First-principles data

* Ge2 O6 Sn1 in P1, #1, P1 order with 67% unlike pairs: optB88-vdW average volume per atom 14 Å^3/atom
* SiO2 (silica) in P6222, #180, +1% biaxial strain in the (10-10) plane: non-SCC DFTB (tight binding) strain energy 1.752 meV/atom, half-trace of the in-plane stress tensor (compression negative) 2.155 GPa
* InGa2AlO6 in R3: PBEsol (remark: doubtful) directional harmonic mean hole mass ⟨1/mh*⟩⁻¹ 1.601 m_0
* Ta1 Te4 W1, 2D slab, +0.75% biaxial strain in its plane: MACE-MPA-0 (machine-learned potential) strain energy 1.187 meV/atom, mean normal membrane stress (tension positive) 0.649 N/m
* MoS3 (molybdenum trisulfide), 2D slab: PBE cell length a 4.429 Å, average nearest-neighbour interatomic distance 2.194 Å, minimum first-shell distance around S 2.113 Å, longest S bond length in the first coordination shell 2.847 Å
* In2SeS in P-1: PBE+D3(BJ) mass per unit volume 5.741 g/cm3, average nearest-neighbour interatomic distance 2.600 Å, cell length a 5.998 Å, b-axis lattice constant 6.005 Å, unit-cell edge length c 11.70 Å
* N7 Ti3 Zr4 in C2/m, #12, -1% biaxial strain in the (001) plane: PBEsol DOS within ~0.4 eV of EF 0.360 states/eV per atom, strain energy 3.709 meV/atom, half-trace of the in-plane stress tensor (compression negative) -5.376 GPa
* Ni3Sn2 in Pnma, -1% biaxial strain in the (001) plane: PBEsol DOS within ~0.4 eV of EF 0.550 states/eV per atom, strain energy 2.605 meV/atom, half-trace of the in-plane stress tensor (compression negative) -2.896 GPa
* In1 Li1 O1 in P4/mmm, #123, -0.8% biaxial strain in the (110) plane: PET-MAD-S 1.6 (machine-learned potential) (remark: without LO-TO splitting) highest optical phonon frequency at Γ 364 cm-1
* ordered FeGe0.25Si0.75 in R3, #146: MACE-MPA-0 (machine-learned potential) (remark: without LO-TO splitting) highest optical phonon frequency at Γ 368 cm-1
* C7 Hf2 Ta4 W1 in Cm, #8: r²SCAN ΔHf -0.8 eV/atom
* ordered CdS0.5Te0.5 in R3m, #160: PBE shear modulus (VRH average) 14.23 GPa, Hill Young's modulus EH 38.34 GPa, c11 64.77 GPa, c12 31.05 GPa, c13 28.47 GPa, c33 72.25 GPa
* InTe (indium monotelluride) in C2/m, #12: LDA average volume per atom 30 Å^3/atom; vs measured: InTe (Fm-3m): volume = 29.22 Å³/atom (diffraction)
* Ta2CN in P3m1, -3% biaxial strain in the (0001) plane: r²SCAN DOS within ~0.2 eV of EF 0.506 states/eV per atom, average vF 3.955 10⁵ m/s, strain energy 24.36 meV/atom, half-trace of the in-plane stress tensor (compression negative) -10.14 GPa
* Li1 S2 Zr1 in R3m, #160: PBE minimum optical phonon frequency ω_min at the Γ point (imaginary modes negative) 152.7 cm-1
* rocksalt cesium bromide, -4.5% biaxial strain in the (001) plane: r²SCAN average volume per atom 45 Å^3/atom